DFT results

Within HSE06, Sc$_{5}$Pt$_{4}$Ga (P4/mmm) is found to have a calculated energy band gap of 0.00 eV. Within optB88-vdW, the (010) face of WP$_{2}$ (tungsten diphosphide) (C2/m) (9.4 Å film) is found to have a calculated energy band gap of 0.00 eV. In experiments on bulk WP2 (Cmc21), the band gap is 0 eV (a metal, no gap). the Y$_{3}$NiGa$_{3}$Sn$_{2}$ (10$\bar{1}$0) surface (P$\bar{6}$2m) (12.4 Å film) was studied in HSE06, where its N(E) within ~0.2 eV of E$_{F}$ equals 0.361 states/eV per atom. Within r²SCAN, the (110) surface of Ti2VCN2 (I4/mmm) (8.3 Å film) is found to have a vacuum work function of 3.28 eV. Within WC, Sc$_{2}$Co$_{3}$Pt (R$\bar{3}$m) is found to have a N(E) within ~0.4 eV of E$_{F}$ of 1.045 states/eV per atom, a spin polarisation of the electronic states near the Fermi level of -29.81 % and a maximum local spin moment of 0.947 Bohr magnetons. Within LDA, the Sb$_{\mathrm{Te}}$ defect (next to 3 Ta) in TaW$_{3}$Se$_{6}$Te$_{2}$ (P3m1) (1 in 6) is found to have a N(E) within ~0.4 eV of E$_{F}$ of 0.241 states/eV per atom. Within r²SCAN, the neutral Vac$_{\mathrm{Y}}$ defect (8-fold site) in Y$_{4}$Rh$_{3}$Au (P4/mmm) (32-atom cell, from the pure elements) is found to have a formation energy E$_{f}$ of 3.53 eV. The (11-20) surface of Ti2Cr2C3N (R-3m) (7.3 Å film) was studied in r2SCAN+rVV10, where its N(E) within ~0.2 eV of E$_{F}$ equals 0.496 states/eV per atom.